C6H5Cl2NO (P21/c): calculated and measured properties

Volume: measured: 11.86 Å³/atom (120 K, diffraction); 12.05 Å³/atom (173 K, diffraction) | calculated: r²SCAN+rVV10 11.52 Å³/atom